Simulation summary

[HISS] Fe6CoGe [C2/m]: DOS within ~0.4 eV of EF = 0.175 states/eV per atom, electron spin polarization in an energy window around EF = 7.42 %, largest single-site spin moment (m_max) = 3.266 Bohr magnetons
[RS-DDH] SnC₂O₄ [C2/c], P_C, 1 in 12: theoretical highest occupied to lowest unoccupied eigenvalue gap = 2.664 eV, total magnetization of the cell = 1 Bohr magnetons, largest single-site spin moment (m_max) = 0.214 Bohr magnetons
[GGA-PBEsol] Na3TeH [Pm-3m], neutral Te vacancy, 40-atom cell, from the pure elements: formation enthalpy = 3.89 eV
[PET-OMAD-S (machine-learned potential)] Sn2Si6C7Ge [Cm], neutral C vacancy (site 4 of 7), 32-atom cell, from the pure elements: formation enthalpy = 1.52 eV
[GGA-PBEsol] HfZrCN (112̄0) [P3m1], 6.4 Å film: theoretical Eg = 0.00 eV
[DD-RSH-CAM] monoclinic LaNbO₄, K_La, 1 in 4 (remark: doubtful): theoretical width of the largest electronic gap close to EF = 2.893 eV [experiment: undoped LaNbO4 (monoclinic fergusonite, C2/c): band gap 4.35 eV (powder, UV-vis diffuse reflectance)]
[GGA-PBEsol] Nb₅S₄ [I4/m] (remark: without LO-TO splitting): highest Γ-point phonon frequency = 369 1/cm
[HISS] BiSb₂GaSe₆, sheet (remark: doubtful): ionization potential (IP) = 6.00 eV